Simulation summary

We ran r2SCAN+U on NiAl$_2$GeO$_6$ [R3, No. 146] and found that its shear modulus is 135 GPa and its Young's modulus of elasticity is 341 GPa.
We ran r2SCAN+U on Mg$_{15}$Mo$_4$O$_{21}$ [C2/m, No. 12] and found that its atomic volume is 10 Å3/atom.
We ran r²SCAN on SrMo8O12 [P4/mnc] and found that its calculated density is 6.65 g/cc, its formation energy ΔE$_{cp}$ relative to the most competing phases is 26 meV per atom, its atomization energy per atom is 5.88 eV/atom and its N(E$_F$) is 0.34 per eV per atom.
We ran r²SCAN on W$_2$RhZn [P4/nmm, No. 129] and found that its enthalpy of formation is -0.1 eV/atom.
When diantimony tetroxide [P$\bar{1}$, No. 2] is calculated with r²SCAN, the net spin moment is 0.0 μB per atom.
When SbB$_2$O$_2$F$_5$ [P$\bar{1}$, No. 2] is calculated with r2SCAN+rVV10, the net spin moment is 0.0 μB per atom.
We ran r²SCAN on Mg$_2$PtSi [P6$_3$/mmc, No. 194] and found that its bulk modulus B$_0$ is 109 GPa.
When Pd$_9$Pt$_6$Cu$_{17}$ [Fm$\bar{3}$m, No. 225] is calculated with r²SCAN, the atomic volume is 13 Å3/atom.
When NiGeWO6 [P-421m] is calculated with r2SCAN+U, the atomic volume is 10 Å3/atom.
When ZrFe5Ge [P63/mmc] is calculated with r²SCAN, the net spin moment is 0.0 μB per atom.
When V$_2$CuSn [P4$_2$/mmc, No. 131] is calculated with r²SCAN, the computed bandgap is 0.0 eV.
We ran r²SCAN on LiMg$_6$GaO$_8$ [P4/mmm, No. 123] and found that its atomic volume is 9 Å3/atom.
We ran r²SCAN on Sc$_2$InGa [Fm$\bar{3}$m, No. 225] and found that its shear modulus is 22 GPa and its Young's modulus of elasticity is 60 GPa.
When Fr$_2$HgO$_2$ [R$\bar{3}$m, No. 166] is calculated with r²SCAN, the enthalpy of formation is -1.0 eV/atom.
We ran r²SCAN on Ti$_2$Ni$_2$In [P4/mbm, No. 127] and found that its shear modulus is 73 GPa and its Young's modulus of elasticity is 189 GPa.
We ran r²SCAN on TaFe$_3$ [P4/mmm, No. 123] and found that its enthalpy of formation is 0.0 eV/atom.
We ran r²SCAN on LaFe$_4$Si$_2$ [R$\bar{3}$m, No. 166] (remark: the magnetic order is undecided) and found that its net spin moment is 1.3 μB per atom.
When platinum diarsenide [R$\bar{3}$m, No. 166] is calculated with r2SCAN+rVV10, the atomic volume is 20 Å3/atom. In experiments on PtAs2 (Pa-3), the volume is 17.70 Å³/atom (diffraction).
We ran r2SCAN+D4 on TiHg$_2$(11$\bar{2}$2) surface [P6/mmm, No. 191] and found that its electron work function is 3.9 eV.
When Zn$_5$CN$_2$ [C222, No. 21] is calculated with r2SCAN+rVV10, the calculated density is 5.70 g/cc, the formation energy ΔE$_{cp}$ relative to the most competing phases is 44 meV per atom, the atomization energy per atom is 3.25 eV/atom and the N(E$_F$) is 0.11 per eV per atom.
We ran r2SCAN+rVV10 on the (01-12) surface of MgTe [P-3m1] (remark: perhaps lowered by a distortion) and found that its surface energy per unit area is 0.1 J/m^2.
We ran r²SCAN on Pt$_2$IrO$_6$ [Pbcn, No. 60] and found that its enthalpy of formation is -0.7 eV/atom.
When Ti$_7$Ni$_4$SiB$_{12}$ [Pmmm, No. 47] is calculated with r²SCAN, the net spin moment is 0.0 μB per atom.
We ran r2SCAN linear response, Monte Carlo on BiOsO4 [Pnna] and found that its Néel temperature from linear-response theory is 404 K.